Calculations on PbGe₃ (R3m, #160) with PBEsol yield a calculated band gap of 0.00 eV.
With HSE06, we obtain for CsBeBr₂Cl (Cmc2₁, #36) a calculated band gap of 6.04 eV.
With PBEsol, we obtain for Mg₂Hf₂Zr (I4/mmm, #139) a calculated band gap of 0.00 eV.
With revM06, we obtain for Pb₄Se₂STe (Cmmm, #65) a calculated band gap of 2.20 eV.
Calculations on CaGa₂P₂O₇ (R32, #155) with evGW0@r²SCAN yield a calculated band gap of 6.49 eV.
Calculations on In₄GaPAs₄ (R3m, #160) with EV93 yield a calculated band gap of 0.28 eV.
With HSE06+D3(BJ), we obtain for As2OSeS (P1) (-1.6% biaxial strain in the (010) plane) a calculated band gap of 1.25 eV.
With PBEsol+DMFT, we obtain for Ru₂ZnAl₃ (Cmmm, #65) (at the lattice parameters of Ru₂AuAl₃) a calculated band gap of 0.00 eV.
With GW (G0W0 from HSE06), we obtain for NBrCl (P1̄, #2) ((100) in-plane biaxial strain of +1.6%) a calculated band gap of 5.04 eV.
Calculations on Zr3AgZn2 (P4mm) with HSE06 yield a calculated band gap of 0.00 eV.
With HSE06, we obtain for Al₅PBi₂Sb₂ (Imm2, #44) a calculated band gap of 1.09 eV.
Calculations on TaRh₂Ga (I4/mmm, #139) with vdW-DF-C09 yield a calculated band gap of 0.00 eV.
Calculations on Mg₂SeTe (R3̄m, #166) ((0001) in-plane biaxial strain of -2.4%) with HSEsol yield a calculated band gap of 0.91 eV.
As measured, Se (rhombohedral (Se6 rings), R-3) at ambient pressure has a band gap of 1.9 eV. Calculations on rhombohedral Se (R-3) (at 4 GPa) with GLLB-SC yield a calculated band gap of 1.82 eV.
Measurements on unstrained CoGe (P213) find a band gap of 0 eV (metallic, no gap). With PBEsol+SOC, we obtain for CoGe (Pnma, #62) (at the lattice parameters of CoSi) a calculated band gap of 0.00 eV.
With TASK, we obtain for MgAg₂SnS₄ (P4̄2m, #111) a calculated band gap of 1.53 eV.